{"formula": "HfTaNb2C4", "sg": "P4/mmm", "case": "point defect Sn_Ta, 1 of 4 replaced", "xc": "GGA-PBEsol", "density of states within about 0.4 eV of the Fermi level [states/eV per atom]": 0.312}
{"formula": "Si4Ge3C", "sg": "P-43m", "xc": "GGA-PBEsol", "volume [Å³/atom]": 18.4}
{"formula": "Ta3Ge5Si (001) surface", "sg": "C2", "case": "13.5 Å thick", "xc": "r²SCAN", "remark": "doubtful: it includes the strain energy of another functional's geometry", "surface energy [J/m2]": 1.84}
{"formula": "ScInN2 (11-20) surface", "sg": "P3m1", "case": "7.1 Å thick", "xc": "TPSS", "ionization potential [eV]": 4.50}
{"formula": "WGeSi", "sg": "Amm2", "case": "neutral point defect Si_Ge (next to 2 Ge, 3 Si and 5 W), 24-atom supercell, referenced to the pure elements", "xc": "GGA-PBEsol", "formation energy [eV]": -0.59}
{"formula": "MnSe", "sg": "R-3m", "case": "point defect Al_Mn, 1 of 14 replaced", "xc": "LDA", "net spin moment of the cell [μB]": 4, "largest spin moment on one atom [μB]": 4.210}
{"formula": "AlTaO4", "sg": "P2/c", "case": "point defect Mo_Ta, 1 of 4 replaced", "xc": "PBE0@PBE", "remark": "doubtful", "calculated widest gap near the Fermi level [eV]": 2.558}
{"formula": "Au2InGa2 (0001) surface", "sg": "P63/mmc", "case": "12.8 Å thick", "xc": "GGA-PBEsol", "density of states within about 0.2 eV of the Fermi level [states/eV per atom]": 0.353}
{"formula": "Sn3SiC4", "sg": "P-43m", "xc": "GGA-PBE", "lattice constant a [Å]": 4.902}
{"formula": "2H-WS2", "sg": "P63/mmc", "case": "2D sheet, 1-layer slab", "xc": "rev-vdW-DF2", "calculated smallest direct gap [eV]": 1.893, "experimental value": "WS2 (P63/mmc): smallest direct gap = 1.97 eV (roughly, as the A exciton's energy, at an unstated temperature, by spectroscopic ellipsometry, on exfoliated multilayer flakes)"}
{"formula": "Au2WS4", "sg": "P-42m", "case": "2D sheet, 1-layer slab", "xc": "HSE06@PBE", "ionization potential [eV]": 5.47}
{"formula": "Hf3CN2 (001) surface", "sg": "Immm", "case": "4.8 Å thick", "xc": "GGA-PBEsol", "density of states within about 0.2 eV of the Fermi level [states/eV per atom]": 0.466}